DFT results

Mg₂YPO₆ (space group R3) by SevenNet-l3i5 (machine-learned potential) → volume 11 Å³/atom
Al6AsP5 (space group Cm) by DFT-r2SCAN → volume 21 Å³/atom
Cr₄Ge₂CN (space group P3̄m1), no spin by DFT-r2SCAN → volume 11 Å³/atom
NaNbWO₆ (space group P4̄2₁m) by PET-MAD-S 1.6 (machine-learned potential) → volume 12 Å³/atom
C8H8BrNTe2 (space group P21) by rVV10 → volume 13 Å³/atom
TaZrCN (space group R-3m) by SevenNet-0 (machine-learned potential) → volume 12 Å³/atom
wurtzite aluminium antimonide by AM05 → volume 30 Å³/atom [measured: AlSb (F-43m): volume = 28.86 Å³/atom (diffraction)]
Ga₃Al₂P₄As (space group R3m) by TPSS → volume 21 Å³/atom